PET-OMAD-S+D3(BJ) (machine-learned potential) run on C2H6Br5SeTa (Cmc21), +1.6% biaxial strain parallel to (100) finished: volume = 18.5 Å³/atom
HSE06 run on CsBrF6 (R-3m), -3% [0001] uniaxial strain finished: volume = 19.6 Å³/atom; vs experiment: unstrained CsBrF6 (R-3): volume 17.48 Å³/atom (diffraction)
LDA run on SbNiF6 (R-3), P = 3 GPa finished: volume = 11.6 Å³/atom
GFN1-xTB (tight binding) run on Rh-Au compound Rh8Au (I4/mmm), -1% biaxial strain parallel to (001) finished: volume = 14.5 Å³/atom
CHGNet 0.3.0 (machine-learned potential) run on ordered CuGa2S3I0.5Br0.5 (P1), P = 1.5 GPa finished: volume = 21.9 Å³/atom
PET-MAD-S 1.6 (machine-learned potential) run on PbHfO3 (Ima2) finished: volume = 15.2 Å³/atom; vs experiment: PbHfO3 (Pbam): volume 14.12 Å³/atom (diffraction)
SevenNet-0 (machine-learned potential) run on Ti-Ru-Rh compound Ti4RuRh (P4/mmm) finished: volume = 15.5 Å³/atom
r²SCAN run on Hf-Co compound HfCo3 (Pm-3m) finished: volume = 12.6 Å³/atom